As measured, CO2 (Pa-3) at ambient pressure has a volume of 14.82 Å³/atom (150 K, diffraction).
Q: What does rev-vdW-DF2 give for CO2 (Pnma) (at 4 GPa)?
A: The average volume per atom is 11.6 A^3/atom.

Q: What does r²SCAN+rVV10 give for MgSn2Cl6 (#12)?
A: The average volume per atom is 26.6 A^3/atom.

Task: estimate the PBE0 result for Ag2HgSiS4 (Pmn21).
Answer: theoretical direct band gap 2.418 eV and median energy of optical transitions 7.428 eV

Q: What does r2SCAN meta-GGA give for PtAg3Cu4 (#25) (ε_biax = +0.5% in the (100) plane)?
A: The DOS near EF (about ±0.2 eV) is 0.231 states/eV per atom, the total energy per atom referenced to zero strain is 0.224 meV atom⁻¹ and the mean in-plane stress (negative in compression) is 0.633 GPa.

Q: What does SOGGA11 give for Cd2SnSiP4 (#82)?
A: The average volume per atom is 23.5 A^3/atom.

Q: What does DFT (PBEsol) give for Ta3Fe2Cu (#123)?
A: The average volume per atom is 14.2 A^3/atom.

Task: estimate the DFT (PBEsol) result for Rh2CoPb (#139) (shear strain of +3% between the [001] and [100] directions).
Answer: avg. NN distance rNN 2.678 angstrom, distance from lead to the closest atom in its first coordination shell 2.693 angstrom and distance from Pb to its farthest first-shell neighbor 2.856 angstrom

Q: What does TPSSh give for Ag2CdGeSSe3 (#1)?
A: The theoretical band gap is 0.84 eV.